DFT results

In experiments on unstrained SiO2 (rutile (stishovite), P42/mnm), the highest zone-centre phonon is 967 cm⁻¹ (Raman scattering). When coesite (silicon dioxide) (space group C2/c, #15) (-3% biaxial strain in the (001) plane) is calculated with MACE-MPA-0 (machine-learned potential) (remark: without LO-TO splitting), the highest zone-center phonon frequency is 1254 cm-1.

When rock-salt ScSb (space group Fm-3m) is calculated with PET-OMat-S (machine-learned potential), the shear modulus (Hill average) is 31.73 GPa, the Young's modulus (Hill average) is 81.67 GPa, the elastic constant C11 is 144.8 GPa, the elastic constant C12 is 23.36 GPa and the elastic constant C44 is 19.91 GPa.

When rhombohedral Ta3W2C5 (space group R-3m, #166) is calculated with DFT-PBEsol, the volume is 10.7 Å³/atom.

Measurements on unstrained SiC (3-layer polytype, F-43m) find a highest zone-centre phonon of 795 cm⁻¹ (Raman). We ran DFT-PBEsol on 2H-SiC (space group P63mc) (-0.75% biaxial strain in the (0001) plane) (remark: without LO-TO splitting) and found that its highest zone-center phonon frequency is 833 cm-1.

When Ta2NbP3 (space group P-6) is calculated with DFT-r2SCAN, the formation energy is -0.47 eV/atom.

When Bi2Se (space group P-3m1) (+1% biaxial strain in the (0001) plane, other dimensions held) is calculated with r²SCAN+D3(BJ), the mean distance to the nearest neighbour is 3.011 Å, the shortest distance from Bi to its first shell of neighbours is 2.946 Å and the longest distance from Bi to its first shell of neighbours is 3.459 Å.

When rhombohedral Mg2SiGeO6 (space group R3, #146) (+0.5% biaxial strain in the (0001) plane) is calculated with rigid-ion Morse (force field), the energy relative to the unstrained cell is 0.727 meV/atom and the mean in-plane stress, positive in tension is 2.405 GPa.

When Cd2InVO6 (space group C2/m) (+2% uniaxial strain along [001]) is calculated with DFT-PBEsol, the volume is 11.7 Å³/atom.

When monoclinic Mg2HgZnTe4 (space group Cm, #8) is calculated with PET-OMat-S (machine-learned potential), the volume is 33.8 Å³/atom.

When ruthenium metal (Ru) (+2.25% biaxial strain in the (10-10) plane, other dimensions held) is calculated with DFT (LDA), the density of states within about 0.2 eV of the Fermi level is 0.876 states/eV per atom and the mean Fermi velocity is 6.097 10⁵ m/s.

We ran rev-vdW-DF2 on MoSeTe (space group P63mc) and found that its calculated band gap is 0.65 eV.

When ZrFe6Ge6 (space group P6/mmm) (-2.4% biaxial strain in the (11-20) plane) is calculated with MACE-MPA-0 (machine-learned potential), the energy relative to the unstrained cell is 15.38 meV/atom and the mean in-plane stress, positive in tension is -7.755 GPa.

When K2CaC2O6 (space group R-3m) (-1.5% biaxial strain in the (0001) plane, other dimensions held) is calculated with DFT-PBE, the mean electron effective mass is 0.77 m_e.

We ran DFT-PBE on orthorhombic Ta3Zr5Si8 (space group Pmm2, #25) and found that its density of states within about 0.4 eV of the Fermi level is 0.518 states/eV per atom.

We ran DFT-r2SCAN on rhombohedral Ta2CSi (space group R-3m, #166) and found that its formation energy is -0.38 eV/atom.

We ran DFT-r2SCAN on orthorhombic In3Ga3PAs5 (space group Pmm2, #25) (+0.75% uniaxial strain along [001]) and found that its longest distance from Ga to its first shell of neighbours is 2.494 Å and its mean transverse strain is -0.249 %.

We ran DFT-PBEsol on rhombohedral CoAg2Cu2 (space group R3m, #160) (+0.5% biaxial strain in the (0001) plane) and found that its strain normal to the (0001) plane is -0.408 %.

When Ag2MnC2O6 (space group P21/c) is calculated with PBE+U, the formation energy is -1.46 eV/atom.

We ran DFT-PBE on LaBiAl2O6 (space group R32) (-1.5% biaxial strain in the (0001) plane) and found that its mean electron effective mass is 0.33 m_e.

We ran DFT-PBEsol on TlRbPb2I6 (space group P4/mmm) (remark: without LO-TO splitting) and found that its highest zone-center phonon frequency is 123 cm-1.

When rhombohedral GeSi4C5 (space group R3m, #160) is calculated with DFT-r2SCAN (remark: doubtful: it includes the strain energy of another functional's geometry), the formation energy is -0.21 eV/atom.

We ran DFT-PBEsol on monoclinic TaNb3N4 (space group C2, #5) and found that its mean distance from the N site to its 6 nearest neighbours is 2.219 Å.

Experimentally, unstrained NbSe2 (2H, P63/mmc) has a band gap of 0 eV (a metal, no gap). When 3R-niobium(IV) selenide (-4.5% biaxial strain in the (0001) plane) is calculated with optB88-vdW, the calculated band gap is 0.00 eV.

We ran HSE06@PBE on Ga5AlPAs5 (space group P3m1) (+1.5% uniaxial strain along [1-100], other dimensions held) and found that its calculated smallest direct gap is 1.057 eV.